Simulation summary

Calculations on AgCuTa<sub>2</sub>O<sub>6</sub> (space group R32) (under uniaxial strain of -1% in the [0001] direction) with DFT-PBEsol yield a volume per atom of 11.4 Å³/atom.

Calculations on RhPtAl<sub>2</sub> (space group P4/mmm) with DFT-PBEsol yield a volume per atom of 13.7 Å³/atom.

Calculations on NaAg<sub>2</sub>Br<sub>2</sub>I (space group P3m1) ((11-20)-plane biaxial strain: +1%) with DFT-PBEsol yield a volume per atom of 25.7 Å³/atom.

With PET-MAD-S 1.6 (machine-learned potential), we obtain for Mg<sub>5</sub>In (space group P-62m) a volume per atom of 22.5 Å³/atom.

With DFT-PBEsol, we obtain for Hf<sub>2</sub>GeSiO<sub>8</sub> (space group Pm) a volume per atom of 10.5 Å³/atom.

Calculations on ordered Hf<sub>0.5</sub>Zr<sub>0.5</sub>C (space group R-3m) ((11-20)-plane biaxial strain: +1.6%) with PET-OMAD-S (machine-learned potential) yield a volume per atom of 12.8 Å³/atom.

Measurements on SnO2 (P42/mnm) find a volume of 11.92 Å³/atom (diffraction). With PET-OMat-S (machine-learned potential), we obtain for rutile tin(IV) oxide a volume per atom of 12.6 Å³/atom.

With DFT-PBE, we obtain for β-trigermanium tetranitride (space group P6<sub>3</sub>/m) a volume per atom of 12.7 Å³/atom.

With PET-OMat-S (machine-learned potential), we obtain for SiGe (space group Pmma) (+0.5% biaxial strain in the (001) plane) a volume per atom of 22.1 Å³/atom.

Calculations on MnCoNi2 (space group Pmmm) with DFT-PBEsol yield a volume per atom of 10.7 Å³/atom.

With GFN1-xTB (tight binding), we obtain for GeSi<sub>2</sub> (space group P-3m1) (under uniaxial strain of -1.2% in the [1-100] direction) a volume per atom of 22.6 Å³/atom.

With DFT-PBE, we obtain for Zr<sub>8</sub>CN<sub>7</sub> (space group C2/m) a volume per atom of 12.2 Å³/atom.

Experimentally, HgS (F-43m) has a volume of 25.05 Å³/atom (diffraction). With DFT-PBE, we obtain for rock-salt mercury(II) sulfide a volume per atom of 21.7 Å³/atom.

As measured, unstrained ZnS (10-layer polytype, P63mc) has a volume of 19.76 Å³/atom (diffraction). Calculations on 10H-zinc monosulfide (under uniaxial strain of +4.5% in the [0001] direction) with PET-MAD-S 1.6 (machine-learned potential) yield a volume per atom of 20.1 Å³/atom.

Calculations on Sn<sub>2</sub>Si<sub>3</sub>CGe<sub>4</sub> (space group R3m) (external pressure of 6 GPa) with vdW-DF yield a volume per atom of 22.1 Å³/atom.

With PET-OMAD-S (machine-learned potential), we obtain for ordered In<sub>0.75</sub>Al<sub>0.25</sub>N (space group Cm) ((001)-plane biaxial strain: +1.5%) a volume per atom of 14.4 Å³/atom.

In experiments on Pd (Fm-3m), the volume is 14.71 Å³/atom (diffraction). With DFT-PBEsol, we obtain for palladium a volume per atom of 14.6 Å³/atom.

Calculations on ordered Ge<sub>0.5</sub>Si<sub>0.5</sub>O<sub>2</sub> (space group I4<sub>1</sub>md) (under uniaxial strain of +0.5% in the [110] direction) with rigid-ion Morse (force field) yield a volume per atom of 8.9 Å³/atom.

With MACE-MPA-0 (machine-learned potential), we obtain for Y<sub>2</sub>NiO<sub>4</sub> (space group I4/mmm) a volume per atom of 12.8 Å³/atom.

With PBE+D3(BJ), we obtain for ordered Ga<sub>0.5</sub>Al<sub>0.5</sub>P (space group P3m1) (external pressure of 1 GPa) a volume per atom of 20.1 Å³/atom.

Calculations on ordered Al<sub>0.5</sub>Ga<sub>0.5</sub>As (space group Cm) with MACE-MPA-0 (machine-learned potential) yield a volume per atom of 23.5 Å³/atom.

Calculations on TaW (space group Cmmm) with DFT (LDA) yield a volume per atom of 16.1 Å³/atom.

With DFT-PBEsol, we obtain for ZrPtNi<sub>2</sub>Si<sub>4</sub> (space group Pm) (external pressure of 8 GPa) a volume per atom of 13.2 Å³/atom.

With PBE+D3(BJ), we obtain for Mn<sub>5</sub>SbO<sub>12</sub> (space group C2/m) ((001)-plane biaxial strain: +1.2%) a volume per atom of 11.5 Å³/atom.

With DFT-PBEsol, we obtain for Rb<sub>2</sub>Mg<sub>8</sub>YLuSb<sub>8</sub> (space group C2/m) a volume per atom of 29.0 Å³/atom.

Calculations on LaLi (space group Pm-3m) with DFT (LDA) yield a volume per atom of 26.3 Å³/atom.

With DFT-PBE, we obtain for Li<sub>4</sub>MoFe<sub>3</sub>P<sub>4</sub> (space group Amm2) ((100)-plane biaxial strain: -2%) a volume per atom of 13.7 Å³/atom.

Calculations on PtCu<sub>3</sub>Al<sub>8</sub> (space group C222) ((100)-plane biaxial strain: -3%) with EAM (force field) yield a volume per atom of 15.7 Å³/atom.

In experiments on BaZrO3 (Pm-3m) at ambient pressure, the volume is 14.73 Å³/atom (diffraction). Calculations on cubic barium zirconium oxide (space group Pm-3m) (external pressure of 4 GPa) with DFT-PBEsol yield a volume per atom of 14.3 Å³/atom.

With DFT-PBE, we obtain for spinel CuGa2O4 (space group Fd-3m) a volume per atom of 10.7 Å³/atom.

With vdW-DF-cx, we obtain for Hf3TeSSe4 (space group Cm) a volume per atom of 25.3 Å³/atom.

Calculations on rhodium aluminide (space group P3m1) with DFT-PBEsol yield a volume per atom of 14.3 Å³/atom.